Computed values

Task: estimate the DFT (PBEsol) result for Ti2Nb3CrN6 (P3m1) (+2% uniaxial strain along [11-20]).
Answer: lattice parameter a 3.026 angstrom, c-axis lattice parameter 14.71 angstrom, crystal density 7.183 g/cc, nearest-neighbor distance averaged over all atoms 2.113 angstrom, shortest bond length from Cr to its first coordination sphere 2.054 angstrom and largest Cr–ligand distance in the first coordination shell 2.084 angstrom

Q: What does DFT (r2SCAN) give for TiPdSi (F222, orthorhombic)?
A: The computed E_g is 0.00 eV.

Q: What does DFT-LDA give for L10 NiCu (P4/mmm) (+4.5% biaxial strain in the (100) plane, other dimensions held)?
A: The lowest zone-centre optic mode frequency (negative when imaginary) is 162.7 cm^-1.

Task: estimate the PW91 result for AuNi2Sn (Amm2, orthorhombic).
Answer: average DOS within approximately ±0.2 eV of the Fermi level 0.734 states/eV per atom

Task: estimate the GFN1-xTB (tight binding) result for In7P5As2 (Imm2, orthorhombic) (Imm2 configuration, 48% heteroatomic pairs).
Answer: relative energy vs. the Imm2 ordering with 29% heteroatomic pairs -4.948 meV atom⁻¹

Task: estimate the DFT (PBEsol) result for L12 Pt3Fe (Pm-3m).
Answer: lowest zone-centre optic mode frequency (negative when imaginary) 109.6 cm^-1

Task: estimate the DFT (PBEsol) result for BiSb (P4/mmm) (started as Pm) (remark: doubtful).
Answer: mean Fermi speed 13.09 10⁵ m/s

Task: estimate the PET-MAD-S 1.6+D3(BJ) (machine-learned potential) result for Bi8Te9 (R-3m, rhombohedral) (+2.25% uniaxial strain parallel to [11-20]).
Answer: mean atomic volume 35.0 Å³ per atom
Measurements on unstrained Bi8Te9 (R-3m) find a volume of 34.02 Å³/atom (diffraction).

Q: What does DFT (PBEsol) give for a two-dimensional structure of Cu2WS4 (uniaxial strain of +2% in the sheet plane, transverse to the shortest primitive vector)?
A: The nearest-neighbor distance averaged over all atoms is 2.255 angstrom, the geometric thickness (center to center of the outermost atoms) is 2.566 angstrom, the shortest bond length from Cu to its first coordination sphere is 2.304 angstrom, the largest Cu–ligand distance in the first coordination shell is 2.315 angstrom and the in-plane transverse strain is -0.194 %.

Q: What does PET-OMAD-S+D3(BJ) (machine-learned potential) give for Bi2Te3 (R-3m)?
A: The mean atomic volume is 31.5 Å³ per atom.
As measured, Bi2Te3 (R-3m) has a volume of 33.87 Å³/atom (diffraction).

Task: estimate the DFT (PBEsol) result for NiAuSn6Bi2 (C2, monoclinic) (-2.25% equibiaxial strain in (010), other strain components zero).
Answer: computed E_g 0.00 eV

Task: estimate the DFT (PBEsol) result for TiTa (R-3m, rhombohedral).
Answer: ΔE_f 0.15 eV/atom

Task: estimate the GW (G₀W₀@PBE) result for Cd2ZnS3 (P3m1, trigonal).
Answer: computed E_g 2.13 eV

Task: estimate the MACE-MPA-0 (machine-learned potential) result for a sheet of Ge2P2Te (+1.2% biaxial strain in its plane) (remark: without LO-TO splitting).
Answer: highest Γ-point phonon frequency 314 cm^-1

Task: estimate the DFT (r2SCAN) result for WS3 (P4/nmm, tetragonal).
Answer: mean atomic volume 30.2 Å³ per atom

Task: estimate the EAM (force field) result for PtPd5 (Pmmm, orthorhombic) (remark: without LO-TO splitting).
Answer: highest Γ-point phonon frequency 212 cm^-1